BeGaReO6 (P21)
functional: r2SCAN
magnetic moment: 0.00 μB/atom

Li2MnSe2 (P-42m)
functional: r2SCAN+rVV10
site magnetic moment (max.): 4.20 Bohr magnetons
volume magnetization μ_0M: 0.00 T
min(E_non-FM) − E_FM: -111.1 meV per magnetic atom

Sr2Ge2F (C2/m)
functional: r2SCAN
ρ_calc: 4.60 g/cm³
energy of cohesion: 4.15 eV atom⁻¹
electronic DOS g(E_F): 0.151 per eV per atom

MnO(SO4) (C2/c)
functional: PBE
ρ_calc: 3.44 g/cm³
formation energy ΔE_cp relative to the most competing phases: -12 meV/atom
energy of cohesion: 4.55 eV atom⁻¹

Cr2ZrO8 (P-3m1)
functional: r2SCAN+U
cell volume per atom: 15.1 Å³/atom

KGeI3 (P21/m), start: r²SCAN
functional: GW (G0W0@r2SCAN)
calculated energy band gap: 3.53 eV

Fe(OH)Cl (P63mc)
functional: r2SCAN+rVV10
formation energy: -1.17 eV atom⁻¹

ThCoGe (P4/nmm)
functional: r2SCAN
bulk modulus: 97 GPa

rhombohedral perovskite PrAlO3
functional: HSE06
ρ_calc: 6.71 g/cm³
formation energy ΔE_cp relative to the most competing phases: -79 meV/atom

Ti2TaTc (P4mm)
functional: r2SCAN+rVV10
cell volume per atom: 16.4 Å³/atom

LiMg3Au2 (P4mm)
functional: r2SCAN
calculated energy band gap: 0.00 eV

V12Ga (I4/m)
functional: PBE
ρ_calc: 6.42 g/cm³
formation energy ΔE_cp relative to the most competing phases: 1 meV/atom
energy of cohesion: 5.22 eV atom⁻¹
electronic DOS g(E_F): 1.39 per eV per atom

CoGe3Se8 (P-3m1)
functional: r2SCAN+rVV10
cell volume per atom: 20.9 Å³/atom

LiNi2Zn5 (P4/mmm)
functional: r2SCAN
magnetic moment: 0.00 μB/atom

YPt2Al (R-3m)
functional: PBE
cell volume per atom: 18.1 Å³/atom

ScAuSi (P-6m2)
functional: r2SCAN
cell volume per atom: 17.7 Å³/atom
expt.: volume 17.42 Å³/atom (diffraction)

NaSrAs (F-43m)
functional: r2SCAN
magnetic moment: 0.00 μB/atom

BC6 (R-3m)
functional: r2SCAN
formation energy: 0.28 eV atom⁻¹

Y3ZrSb5 (P63/mcm)
functional: r2SCAN
magnetic moment: 0.00 μB/atom

Cu3Zn2In3S8 (P-4), species: H2O, start: crystal
functional: r2SCAN
energy released on H2O uptake: 0.65 eV per molecule
gravimetric H2O uptake in the first step: 0.0 %

Cu2ZnAl2Te5 (C2)
functional: r2SCAN
ρ_calc: 5.31 g/cm³
formation energy ΔE_cp relative to the most competing phases: 10 meV/atom
energy of cohesion: 3.22 eV atom⁻¹

(C3H4N2)(C2N2S4) (P1)
functional: r2SCAN+D3
calculated direct band gap: 1.96 eV

FeOCl2 (P1)
functional: r2SCAN+U
ρ_calc: 2.65 g/cm³
formation energy ΔE_cp relative to the most competing phases: -8 meV/atom

ScZr3Co4 (Im-3m)
functional: r2SCAN
formation energy: -0.34 eV atom⁻¹

GdRh4Pb (F-43m)
functional: r2SCAN
cell volume per atom: 17.5 Å³/atom

K4BaU3O12 (Im-3m)
functional: r2SCAN
cell volume per atom: 17.2 Å³/atom
expt.: volume 16.59 Å³/atom (diffraction)

GdIrGe (Pnma)
functional: r2SCAN
calculated energy band gap: 0.00 eV

MoCl2F (C2/m)
functional: r2SCAN+rVV10
magnetic moment: 0.00 μB/atom

ThOs2B2 (Fddd)
functional: r2SCAN
cell volume per atom: 15.2 Å³/atom

CrSbO3 (R-3), double counting: following, kelvin: 600
functional: PBEsol+DMFT at 600 K
proportion of states on the magnetic ions at the poorer edge of the DMFT band gap, defined as 0 if the gap is absent or set by a broad band: 70 %
average long-lived magnetic moment of the Cr atoms from DMFT: 2.9 Bohr magnetons

KCuBr4 (P21/c)
functional: HSE06
calculated direct band gap: 1.42 eV

LiIO4 (P21212)
functional: r2SCAN
calculated direct band gap: 0.81 eV